{"compound": "Pb4Mg3Se7 (110) surface", "space_group": "C2/m", "system": "8.0 Å thick", "method": "HSE06", "average distance from each atom to its closest neighbor [Å]": 2.646, "film thickness measured between the outermost atomic centers [Å]": 8.364, "minimum interatomic distance [Å]": 2.518}
{"compound": "Ga8Cu3Pd2 (010) surface", "space_group": "Cmmm", "system": "18.4 Å thick", "method": "PBEsol", "work function [eV]": 4.46}
{"compound": "Ba3Zn2Ge4", "system": "(110) film, about 8 Å thick (on the ordered crystal's own axes), with Cd for the outermost Zn", "method": "HSE06", "calculated electronic band gap [eV]": 0.00}
{"compound": "Pd2Nb", "space_group": "Fmmm", "method": "r2SCAN", "mean atomic volume [Å3/atom]": 15.9}
{"compound": "WC-type MoN", "system": "Zn incorporated on the Mo sublattice, Zn doping level: 3.7%", "method": "r2SCAN", "lattice parameter a [Å]": 2.861, "c-axis length [Å]": 2.841, "average bond length at the dopant site (6 nearest neighbors) [Å]": 2.238, "ΔV_atom/V_atom [%]": -0.050}
{"compound": "Al8Si", "space_group": "I4/mmm", "system": "(101) surface, 7.2 Å film", "method": "r2SCAN", "surface energy [J/m2]": 1.06}
{"compound": "Th2S2SeH2", "system": "As incorporated on the Se sublattice in a sheet, site fraction 1/4", "method": "rMS-RPBEl", "ionisation energy [eV]": 6.77}
{"compound": "Ti5NbC6", "space_group": "P2/m", "system": "neutral C vacancy (site 1 of 4), 24-atom simulation cell", "method": "HISS", "DOS near EF (about ±0.4 eV) [states/eV per atom]": 0.200}
{"compound": "TaBiO4 (010) surface", "space_group": "Cm", "system": "7.9 Å thick", "expt.": "bulk TaBiO4 (P-1): band gap 2.77 eV (powder, UV-visible diffuse reflectance)", "method": "PBEsol", "calculated minimum vertical band gap [eV]": 3.174}
{"compound": "Al9MoWTi", "space_group": "Fmm2", "system": "Zn incorporated on the Al sublattice (next to 8 Al, 1 Mo, 1 Ti and 2 W), site fraction 1/27", "method": "r2SCAN+SOC", "DOS near EF (about ±0.4 eV) [states/eV per atom]": 0.287}
{"compound": "WSiC2", "space_group": "R3m", "system": "neutral W vacancy, 28-atom simulation cell", "method": "PBEsol", "DOS near EF (about ±0.4 eV) [states/eV per atom]": 0.379}
{"compound": "Cu2HfP2", "space_group": "P-3m1", "method": "r2SCAN", "DOS near EF (about ±0.4 eV) [states/eV per atom]": 0.131}
{"compound": "Ac2SrS2H4 (100) surface", "space_group": "I4/mmm", "system": "8.3 Å thick", "method": "r2SCAN", "electron affinity (EA) [eV]": 2.15}
{"compound": "CrLiRbO4", "space_group": "P31c", "system": "F incorporated on the O sublattice (5-fold site), F doping level: 12.5%", "method": "DD-RSH-CAM", "total magnetization of the cell [μB]": 1}
{"compound": "AlCuSeTe", "space_group": "Cc", "method": "HSE06", "calculated electronic band gap [eV]": 2.17}
{"compound": "ZnPt2Sc (100) surface", "space_group": "I-4m2", "system": "7.6 Å thick", "method": "LDA", "calculated electronic band gap [eV]": 0.00}
{"compound": "InSb", "space_group": "Cmcm", "method": "HISS", "DOS near EF (about ±0.4 eV) [states/eV per atom]": 0.305}
{"compound": "GaMnMg14", "space_group": "P-6m2", "system": "neutral N in an interstitial position, 48-atom simulation cell", "method": "PBEsol", "remark": "doubtful", "total magnetization of the cell [μB]": 10.74}
{"compound": "Zr4O", "space_group": "R-3", "system": "neutral Zr self-interstitial, supercell of 30 atoms, under zirconium-rich conditions", "method": "r2SCAN+SOC", "remark": "doubtful: it includes the strain energy of another functional's geometry", "E_form [eV]": 3.08}
{"compound": "Mo5Ta4Ti (110) surface", "space_group": "P4/mmm", "system": "4.5 Å thick", "method": "PBEsol", "work function [eV]": 4.62}
{"compound": "α-Mg2C3", "system": "Re incorporated on the Mg sublattice, site fraction 1/16", "method": "TM", "remark": "doubtful: the moment doesn't fit the electron count, so bands are partly filled on this k-mesh", "total magnetization of the cell [μB]": 0.554, "highest spin magnetic moment among all atomic sites [μB]": 0.279}
{"compound": "Al4Pt2Rh (0001) surface", "space_group": "R-3m", "system": "13.7 Å thick", "method": "r2SCAN", "average distance from each atom to its closest neighbor [Å]": 2.541, "film thickness measured between the outermost atomic centers [Å]": 11.90, "minimum interatomic distance [Å]": 2.515}
{"compound": "TiLa3Sb5", "space_group": "P6_3/mcm", "expt.": "a = 9.532 Å (295 K, powder X-ray diffraction)", "method": "r2SCAN", "lattice parameter a [Å]": 9.604, "c-axis length [Å]": 6.333}
{"compound": "Rh5Fe4Mg (110) surface", "space_group": "P4/mmm", "system": "8.4 Å thick", "method": "LDA", "work function [eV]": 4.77}